Calculated properties

[HSE06+D3(BJ)] MoSSe (space group P3m1): calculated band gap = 1.02 eV; vs expt.: MoSSe (P3m1): optical gap = 1.68 eV (film, 1 layer, photoluminescence)
[BEEF-vdW] MoP2Si2Ta (space group P4mm, no. 99): calculated band gap = 0.00 eV
[optB88-vdW] AsIn4P2Sb (space group P3m1, no. 156): calculated band gap = 0.00 eV
[r²SCAN+D3(BJ)+SOC] CdHgSe4Zn2 (space group P3m1, no. 156): calculated band gap = 0.53 eV
[LAK] CdSeTe2Zn2 (space group P2, no. 3), uniaxially strained by +1.2% along [010]: calculated band gap = 0.94 eV
[DFT (r2SCAN)] Br5ClCs2Li4 (space group I-42m, no. 121), under +3.6% shear between [100] and [001]: calculated band gap = 5.36 eV
[hybrid DFT (HSE06)] AlAs2Ga3Sb2 (space group Pmm2, no. 25), +1.6% equibiaxial strain in (100): calculated band gap = 0.52 eV
[hybrid DFT (HSE06)] Cr2S3 (space group R-3c, no. 167): calculated band gap = 1.45 eV; vs expt.: Cr2S3 (phase not stated): band gap = 0.9 eV